Calculated properties

PBEsol predicts that a substitutional chlorine impurity at the selenium site (site 2 of 2) in Cu2CdSnSSe3 (space group Cm) (site fraction 1/12) has a substitutional energy of 0.07 eV.
r2SCAN+SOC predicts that the (10-10) surface of Sc2ZrN3 (space group P-3m1) (8.3 Å film) has a DOS within ~0.2 eV of EF of 0.355 states/eV per atom.
r²SCAN predicts that a substitutional scandium impurity at the tantalum site (4-fold site) in Ta2W2S7Te (space group P1) (site fraction 1/4) (remark: doubtful: it includes the strain energy of another functional's geometry) has a substitutional energy of -0.27 eV.
r²SCAN gives YLu7N4Bi4 (space group I-42m) a ΔHf of -1.46 eV per atom.
MACE-MPA-0 (machine-learned potential) predicts that LuVO4 (lutetium orthovanadate) (space group P2/c) has an average volume per atom of 11.3 Å^3/atom. As measured, LuVO4 (I41/amd) has a volume of 12.80 Å³/atom (298 K, diffraction).
PBEsol predicts that Mn4AlSnC2(11-20) surface (space group P-6m2) (film thickness 4.4 Å) (remark: not the ground state) has a DOS within ~0.2 eV of EF of 0.786 states/eV per atom, a spin polarization near the Fermi level of -19.13 % and a maximum local spin moment of 2.261 Bohr magnetons.
PBEsol gives RhNi3(10-10) surface (space group P63/mmc) (film thickness 8.8 Å) a net spin moment of 0.80 Bohr magnetons per atom.
MACE-MPA-0 (machine-learned potential) gives HfLi3AuHg (space group P3m1) an average volume per atom of 18.5 Å^3/atom.
r²SCAN gives ZrNi5Pt3 (space group Imm2) an average nearest-neighbor distance around Ni (CN = 12) of 2.654 Å.
r²SCAN gives a substitutional nickel impurity at the aluminum site in ordered Ga0.75Al0.25Sb (space group Pm) (site fraction 1/4) an a-axis lattice constant of 7.157 Å, a length of lattice vector b of 4.293 Å, a unit-cell parameter c of 7.436 Å, an average distance from the dopant site to its 4 nearest neighbors of 2.500 Å and a relative change in volume per atom of -1.477 %.
PBEsol predicts that HfAu5 (space group C2/m) has a bulk modulus B0 of 167 GPa.
PBEsol gives Cd substituting for Ca in CaRh2 (space group Fd-3m) (1 in 8) (remark: doubtful) a substitutional energy of 1.12 eV.
HSE06 predicts that a substitutional bromine impurity at the chlorine site (site 2 of 2) in Fr2AsCl5 (space group I4mm) (site fraction 1/20) has a calculated width of the largest electronic gap close to EF of 4.161 eV and a calculated energy separation between the highest filled and lowest empty states of 4.161 eV.
PBEsol predicts that the (110) surface of FeNi5 (space group P4/mmm) (10.4 Å film) has a WF of 4.94 eV.
rVV10 predicts that a substitutional selenium impurity at the oxygen site (2-fold site) in CuSiO3 (copper metasilicate) (space group Pmma) (site fraction 1/18) (remark: not the ground state) has a total spin moment per cell of 6 Bohr magnetons and a maximum local spin moment of 0.663 Bohr magnetons.
PBEsol gives a neutral scandium vacancy defect in ScIn2N3 (space group Immm) (simulation box of 30 atoms) (remark: doubtful) a total spin moment per cell of 0.234 Bohr magnetons and a maximum local spin moment of 0.024 Bohr magnetons.